Computed values

cubic CaLaN [F-43m] by r²SCAN+rVV10 -> volume 24.1 Å³/atom
SrMg2Ge2 [I4/mmm] by r2SCAN -> bulk modulus 51 GPa
PbHg2Sc3Hf3N5 [P3m1] by PBEsol -> net magnetic moment 0.00 μB/atom
monoclinic Y7ScO12 [C2/c], (21-1) surface plane by r2SCAN -> surface energy 1.04 J/m2
trigonal W3S14 [P3] by HSE06+D3 -> volume 22.6 Å³/atom
hexagonal Zr2PbN [P63/mmc], (0001) surface plane by r2SCAN -> adsorption energy of whole H2O in r2SCAN -0.81 eV
BeS [Cc] by r2SCAN -> cohesive energy 4.53 eV/atom; vs measured: BeS (F-43m): cohesive energy = 200 kcal/mol, or 4.34 eV per atom (four-coordinate structure)
B-V2O5, (111) surface plane, on: cation by r²SCAN+U -> adsorption energy of H2O on a metal or metalloid ion -0.85 eV, adsorption energy of NH3 on a metal or metalloid ion -1.04 eV, adsorption energy of H2O on a metal or metalloid ion less that of NH3 0.19 eV
SmScS3 [Pnma] by r2SCAN (remark: 4f moments left out) -> net magnetic moment 0.00 μB/atom
CsCu2Sb [C2/m] by r²SCAN+rVV10 -> density 5.37 g/cm³, energy above competing phases 163 meV/atom, cohesive energy 3.10 eV/atom, states at Fermi level 0.22 per eV per atom
orthorhombic La4SnBiON [Pmn21], (120) surface plane by r2SCAN (remark: on (120), N next to La, H to La and N) -> barrier to splitting adsorbed NH3 in r2SCAN 0.69 eV, transition-state energy for splitting NH3 in r2SCAN -0.24 eV
rhombohedral CoHPO3 [R-3] by r²SCAN+U+rVV10 -> calculated least direct gap 3.11 eV
tetragonal InBH4 [P42/nmc] by DD-r²SCANH with spin-orbit coupling -> excess of the least direct gap over the band gap by DD-r2SCANH 0.04 eV
Ti11B10 [Cmmm] by r2SCAN -> formation energy -0.83 eV/atom
CdGe3Se4 [R3m] by r²SCAN+rVV10 -> shear modulus 24 GPa, Young's modulus 61 GPa
CsSm2AsS2 [P-3m1] by HSE06 (remark: 4f levels left out) -> calculated band gap 1.20 eV
CuGeO3 [C2/m] by r²SCAN+U+rVV10 -> calculated least direct gap 2.31 eV; vs measured: CuGeO3 (dehydrated dioptase type, R-3): band gap = 3.47 eV (powder, 300 K, UV-VIS reflectance)
monoclinic TaSe2S [P21/m] by r2SCAN -> volume 20.9 Å³/atom
tetragonal MnAuHg [P4/nmm], (112) surface plane by r2SCAN -> work function 4.21 eV
trigonal LiHf2N3 [P-3m1] by PBEsol -> formation energy -1.61 eV/atom
orthorhombic BaSr2La9Cu6N12 [Amm2] by r2SCAN -> surface energy of the lowest termination of the easiest face 0.52 J/m², work function of the lowest termination of the easiest face 1.46 eV
monoclinic Sc5Te4Se4 [P2/m] by r²SCAN+rVV10 -> net magnetic moment 0.00 μB/atom
monoclinic YCuMg3S5 [C2/m] by r2SCAN -> energy above competing phases 35 meV/atom
tetragonal LaPd5In2 [I4/mmm] by r2SCAN -> net magnetic moment 0.00 μB/atom